Calculated properties

Task: estimate the HSE06 hybrid DFT result for Ce₆IrO₁₂ (cerium iridium oxide) in R3̄.
Answer: largest spin moment on one atom 0.481 μB

Q: What does HSE06 hybrid DFT give for CuCrO2 in Cmcm (at 6 GPa)?
A: The largest spin moment on one atom is 2.815 μB.
In the lab, CuCrO2 (R-3m) shows an ordered moment of 2.8 μB (for Cr, give or take 0.2, the largest moment of an elliptical helix, at 5 K, by neutron diffraction, on a single crystal).

Q: What does DFT (PBEsol) give for CeAu2Cd in Fm-3m (remark: doubtful)?
A: The largest spin moment on one atom is 0.345 μB.

Q: What does HSE06 hybrid DFT give for RbErTe₂ (rubidium erbium telluride) in R3̄m?
A: The largest spin moment on one atom is 3.013 μB.

Task: estimate the SCAN+rVV10 result for Cu₂CoHfSe₄ (copper cobalt hafnium selenide) in I4̄2m.
Answer: largest spin moment on one atom 2.295 μB

Task: estimate the rev-vdW-DF2+U result for CuV₂O₆ (copper vanadium oxide) in P1̄ (-0.5% uniaxial strain parallel to [001]).
Answer: largest spin moment on one atom 0.749 μB
In experiments on unstrained CuV2O6 (triclinic, P-1), the ordered moment is 0.7 μB (for Cu, 0 K, powder neutron diffraction with NMR extrapolation).

Task: estimate the r2SCAN+SOC result for MgVO₃ (magnesium vanadium oxide) in Cmcm (-3% uniaxial strain parallel to [001]).
Answer: largest spin moment on one atom 1.012 μB and largest orbital moment on one atom, in size 0.010 μB

Task: estimate the HSE06 hybrid DFT result for Ca₅VO₆ (calcium vanadium oxide) in C2/m (remark: not the ground state).
Answer: largest spin moment on one atom 2.465 μB

Q: What does HSE06 hybrid DFT give for Mn₃MgSTe₃ in Amm2 (remark: not the ground state)?
A: The largest spin moment on one atom is 4.572 μB.

Q: What does BEEF-vdW give for intermetallic FeIr₇ in Fm3̄m (remark: not the ground state)?
A: The largest spin moment on one atom is 3.132 μB, the Poisson's ratio (Hill average) is 0.238, the longitudinal speed of sound in a polycrystal is 5.199 km/s, the transverse speed of sound in a polycrystal is 3.047 km/s and the elastic Debye temperature is 413.0 K.

Q: What does HSE12s give for Sr₂RuAlO₆ (strontium ruthenium aluminum oxide) in Fm3̄m (remark: not the ground state)?
A: The largest spin moment on one atom is 1.864 μB.

Task: estimate the r2SCAN+SOC result for intermetallic Mg₈Sr₃Er in P4̄m2.
Answer: largest spin moment on one atom 2.594 μB and largest orbital moment on one atom, in size 1.048 μB

Q: What does HSE06+D3(BJ) give for Cu2MoBr6 in R-3 (+2.4% biaxial strain in the (0001) plane, other dimensions held)?
A: The largest spin moment on one atom is 1.680 μB, the energy relative to the unstrained cell is 6.358 meV/atom and the mean in-plane stress, positive in tension is 1.591 GPa.

Q: What does r2SCAN meta-GGA give for TaV₂MoO₆ (tantalum vanadium molybdenum oxide) in R3 (at a pressure of 5 GPa) (remark: doubtful)?
A: The largest spin moment on one atom is 2.054 μB.

Q: What does HLE17 give for Ba₂LaRuO₆ (barium lanthanum ruthenium oxide) in R3̄ ((0001)-plane biaxial strain: +1.5%, cell clamped out of plane) (remark: not the ground state)?
A: The largest spin moment on one atom is 2.135 μB.
In the lab, unstrained Ba2LaRuO6 (P-1) shows an ordered moment of 1.96 μB (powder, for Ru, neutron diffraction).

Task: estimate the r2SCAN meta-GGA result for MgCr₂SnO₆ (magnesium chromium tin oxide) in R3.
Answer: largest spin moment on one atom 2.602 μB

Q: What does HSE06 hybrid DFT give for VAlGaInAs₄ in Pm (+0.8% uniaxial strain parallel to [100])?
A: The largest spin moment on one atom is 1.980 μB, the energy relative to the unstrained cell is 0.416 meV/atom and the uniaxial stress, positive in tension is 0.685 GPa.

Task: estimate the r2SCAN+D3(BJ) result for Na₂InRhCl₆ (sodium indium rhodium chloride) in R3.
Answer: largest spin moment on one atom 1.674 μB

Q: What does r2SCAN meta-GGA give for V₂Cs₂Br₅Cl in Amm2 (remark: not the ground state)?
A: The largest spin moment on one atom is 2.623 μB.

Task: estimate the WC result for CoCs₂ClF₅ in I4mm.
Answer: largest spin moment on one atom 0.829 μB

Task: estimate the HSE06 hybrid DFT result for CsNdO₂ (cesium neodymium oxide) in R3̄m.
Answer: largest spin moment on one atom 2.838 μB

Task: estimate the r2SCAN+rVV10 result for YCrF₆ (yttrium chromium fluoride) in R3̄ ((0001) in-plane biaxial strain of -4.5%).
Answer: largest spin moment on one atom 2.547 μB, energy relative to the unstrained cell -11.56 meV/atom and mean in-plane stress, positive in tension 0.855 GPa

Q: What does BEEF-vdW give for Co₂Mn₃O₈ (cobalt manganese oxide) in P6₃mc (remark: not the ground state)?
A: The largest spin moment on one atom is 2.611 μB.

Q: What does HSE12s give for InVSbF₆ in P3 ((0001) in-plane biaxial strain of -1%)?
A: The largest spin moment on one atom is 2.416 μB.

Task: estimate the DFT (PBEsol) result for Mg3VO4 in P2/c (-3.6% biaxial strain in the (100) plane, other dimensions held).
Answer: largest spin moment on one atom 1.827 μB and mean in-plane stress, positive in tension -16.86 GPa

Q: What does SCAN+rVV10 give for MgVI₄ (magnesium vanadium iodide) in R3̄m (+2.4% uniaxial strain parallel to [112̄0])?
A: The largest spin moment on one atom is 2.686 μB.

Q: What does LDA+U give for MnCd₂I₅Cl in Cm (-3% uniaxial strain parallel to [100])?
A: The largest spin moment on one atom is 4.544 μB.

Q: What does SOGGA give for ErOF in P4/nmm?
A: The largest spin moment on one atom is 2.863 μB.

Q: What does DFT-LDA give for NiC2N2SeS in Cm?
A: The largest spin moment on one atom is 1.234 μB.

Task: estimate the PBEsol+SOC result for CoC₂N₂S₂ in C2/m (at a pressure of 2 GPa).
Answer: largest spin moment on one atom 0.856 μB and largest orbital moment on one atom, in size 0.033 μB
When CoC2N2S2 (C2/m) is measured, the ordered moment is 3.02 μB (for Co, at 1.5 K, by neutron diffraction, on a powder).

Task: estimate the r2SCAN meta-GGA result for CrAsSiO in P4/nmm (remark: doubtful: the result may have an error that comes from the set-up or the analysis).
Answer: largest spin moment on one atom 3.142 μB

Q: What does WC give for intermetallic Mn₂CoAl in F4̄3m (+1% uniaxial strain parallel to [001])?
A: The largest spin moment on one atom is 3.347 μB.